{"formula": "Ce1 Co1 Zn2", "sg": "Cmcm, orthorhombic", "xc": "r²SCAN", "average volume per atom [Å³/atom]": 16.6}
{"formula": "Ni1 Os1 Ta1", "sg": "P6_3/mmc, hexagonal", "xc": "r²SCAN", "average volume per atom [Å³/atom]": 13.9}
{"formula": "ordered Ga0.75Al0.25P", "sg": "I-42m, tetragonal", "xc": "r2SCAN+rVV10", "average volume per atom [Å³/atom]": 20.2}
{"formula": "In2 Mg1 S2 Se2", "sg": "R-3m, rhombohedral", "xc": "r2SCAN+rVV10", "average volume per atom [Å³/atom]": 25.5}
{"formula": "Ho1 Nb1 O6 Sr2", "sg": "I4/m, tetragonal", "xc": "r²SCAN", "average volume per atom [Å³/atom]": 14.0}
{"formula": "AgMn2(PO4)2", "sg": "P-1", "xc": "r2SCAN+U", "average volume per atom [Å³/atom]": 12.6}
{"formula": "Sb8 Se3", "sg": "R-3m, rhombohedral", "xc": "r2SCAN+rVV10", "average volume per atom [Å³/atom]": 29.2}
{"formula": "RbTlTiO3", "sg": "Cmcm", "xc": "r2SCAN+rVV10", "average volume per atom [Å³/atom]": 18.7}
{"formula": "N3 Sc1 Y2", "sg": "P-3m1, trigonal", "xc": "B3LYP", "average volume per atom [Å³/atom]": 13.8}
{"formula": "Al3 La1 Pd2", "sg": "P6/mmm, hexagonal", "xc": "r²SCAN", "average volume per atom [Å³/atom]": 18.6, "lab value": "volume = 18.51 Å³/atom (diffraction)"}
{"formula": "bcc Fe", "xc": "r2SCAN+rVV10", "average volume per atom [Å³/atom]": 11.6, "lab value": "volume = 11.73 Å³/atom (diffraction)"}
{"formula": "C1 Hf6", "sg": "P-31m, trigonal", "xc": "r²SCAN", "average volume per atom [Å³/atom]": 20.1}
{"formula": "CsZnAuSe2", "sg": "Cmme", "xc": "r²SCAN", "average volume per atom [Å³/atom]": 29.3}
{"formula": "F5 Tl3", "sg": "Pnma, orthorhombic", "xc": "r2SCAN0", "average volume per atom [Å³/atom]": 17.5}
{"formula": "Ca1 Cu2 Mg4", "sg": "P4_2/mnm, tetragonal", "xc": "r²SCAN", "average volume per atom [Å³/atom]": 20.9}
{"formula": "Au1 Na1 Sb1", "sg": "F-43m, cubic", "xc": "r²SCAN", "average volume per atom [Å³/atom]": 23.8}